Calculated properties

Formula & Symmetry & System & Theory & Remark & Result & measured \\
\hline
Cd$_4$S$_6$Si & Cc, monoclinic & - & r2SCAN+rVV10 & - & atomic volume 22.9 Å3/atom & volume = 22.78 Å³/atom (diffraction) \\
Cl$_6$NaRb$_2$Sb & Fm$\bar{3}$m, cubic & - & r2SCAN+rVV10 & - & atomic volume 29.6 Å3/atom & - \\
ZrMoN2 & Pnma & - & r²SCAN & - & ρ 8.11 g cm⁻³; E$_{hull}$ (compound itself excluded from the hull) -34 meV per atom; cohesive energy of the solid 6.51 eV atom⁻¹; density of states at the Fermi energy 0.29 per eV per atom & - \\
Lu$_2$SSe$_2$ & Fddd, orthorhombic & - & rev-vdW-DF2 & - & formation energy -1.92 eV atom⁻¹ & - \\
C$_3$NbV$_5$ & C2/m, monoclinic & - & r2SCAN+rVV10 & - & total magnetic moment per atom 0.00 μ_B/atom & - \\
C$_7$FeSi$_4$V$_{20}$ & Cmm2, orthorhombic & - & r²SCAN & the magnetic order is undecided & largest atomic magnetic moment 1.39 μB; magnetization 0.05 T; absolute value of the spin polarization at E$_F$ 4 %; ferromagnetic stabilization energy relative to the lowest competing magnetic order -6 meV per magnetic atom & - \\
GaN$_2$Y$_3$ & P6$_3$/mmc, hexagonal & - & r²SCAN & - & formation energy -1.44 eV atom⁻¹ & - \\
Ba$_4$Mo$_3$O$_{10}$ & P2$_1$, monoclinic & - & HSE06 & - & calculated band gap E$_g$ 0.95 eV & - \\
Ba$_2$CdSe$_3$ & Pnma, orthorhombic & - & r2SCAN+rVV10 & - & shear modulus G 22 GPa; tensile modulus 57 GPa & - \\
GeLaSe$_3$ & P2$_1$/c, monoclinic & - & r²SCAN & - & atomic volume 27.1 Å3/atom & - \\
Lu$_2$O$_5$Zr & P$\bar{1}$, triclinic & - & HSE06 & - & calculated band gap E$_g$ 5.11 eV & - \\
CSi$_3$Ti$_5$(10$\bar{1}$2) slab & P6$_3$/mcm, hexagonal & - & PBEsol & - & surface formation energy 2.39 J m⁻² & - \\
KLi2SbS4 & I-42m & (101) surface & r2SCAN+rVV10 & about 1.4 eV more on a face of like energy & electron affinity (semilocal DFT) 2.73 eV; semilocal ionization energy 5.24 eV & - \\
ordered Hf$_{2.5}$Zr$_{0.5}$N$_2$ & C2/m, monoclinic & - & r2SCAN+rVV10 & - & atomic volume 13.9 Å3/atom & - \\
HoTlIn & Cmmm & (010) surface & r²SCAN & - & workfunction 3.84 eV & - \\
Ag$_{24}$MnO$_{32}$Sb$_7$ & C2, monoclinic & pH: 7 & a Pourbaix diagram (r2SCAN, with tabulated energies of ions and oxides) & - & thermodynamic driving force for aqueous decomposition at pH 7 and a potential of 1.23 V 0.11 eV atom⁻¹; dissolved plus gaseous atom fraction on an O- and H-free basis (pH = 7, E = 1.23 V) 97 %; PBR based on oxygen-containing solid products (pH 7, 1.23 V) 0.0 & - \\
Dy$_2$Pd$_2$Si$_3$ & Cmcm, orthorhombic & - & r²SCAN & 4f moments left out & total magnetic moment per atom 0.00 μ_B/atom & - \\
Ba$_2$BrCuO$_2$ & R$\bar{3}$m, rhombohedral & - & DD-RSH-CAM with spin-orbit coupling & - & calculated band gap E$_g$ 5.39 eV & - \\
Ge$_3$Zr$_5$ & P6$_3$/mcm, hexagonal & - & r²SCAN & - & formation energy -0.87 eV atom⁻¹ & - \\
RuGa31Sb24As8 & Cm & - & r2SCAN+rVV10 & - & total magnetic moment per atom 0.00 μ_B/atom & - \\
YMoB4 & Pbam & - & r2SCAN+rVV10 & - & ρ 5.98 g cm⁻³; E$_{hull}$ (compound itself excluded from the hull) -42 meV per atom; cohesive energy of the solid 6.59 eV atom⁻¹ & - \\
ordered Mg$_{0.5}$Cd$_{0.5}$GeP$_2$ & I$\bar{4}$, tetragonal & B$_{\mathrm{Ge}}$ defect & the study of a defect (r2SCAN, against HSE06's band edges) & - & energy of formation of the defect with the Fermi energy at the gap centre, in the growth limit that favours it 1.29 eV; mid-gap defect formation energy minimised over sites and allowed chemical potentials 1.29 eV & - \\
full-Heusler AlCo$_2$Cr(110) slab & - & - & r²SCAN & on (110), next to Co and Cr & r2SCAN dissociative adsorption energy of NH$_3$ (adjacent fragments) -1.61 eV & - \\
FeNi$_4$ & Cmmm, orthorhombic & - & r²SCAN & - & ρ 8.96 g cm⁻³; E$_{hull}$ (compound itself excluded from the hull) 2 meV per atom; cohesive energy of the solid 4.76 eV atom⁻¹; density of states at the Fermi energy 0.63 per eV per atom & Fe0.2Ni0.8 (alloy, fcc, Fm-3m): density = 8.65 g/cm³ (298 K) \\
SrBi2Te4 & R-3m & - & r2SCANh & - & total magnetic moment per atom 0.00 μ_B/atom & - \\
Pb3O4 & P42/mbc & - & r²SCAN & no self-trapped carrier was found & electron self-trapping energy 0.00 eV; self-trapping energy of a metal- or metalloid-centered electron polaron 0.00 eV & - \\
PtSiSr(520) slab & P2$_1$3, cubic & - & r²SCAN & - & workfunction 3.51 eV & - \\
ordered AgIn$_{0.5}$Ga$_{0.5}$Se$_2$ & I$\bar{4}$, tetragonal & - & HSE06+D3 & - & total magnetic moment per atom 0.00 μ_B/atom & - \\
La2MnSb4 & P-4m2 & transition: Curie & r2SCAN disordered spins & - & mean-field estimate of the Curie point from a disordered-spin calculation 109 K & - \\
Mg4SiS6 & Cc & - & HSE06 & - & formation energy -1.34 eV atom⁻¹ & - \\
N$_5$Sc$_4$Zr(105) slab & Immm, orthorhombic & - & r²SCAN & - & workfunction 2.41 eV & - \\
CsCl-type CaHg(111) slab & Pm$\bar{3}$m, cubic & - & r2SCAN+rVV10 & - & surface formation energy 0.89 J m⁻² & - \\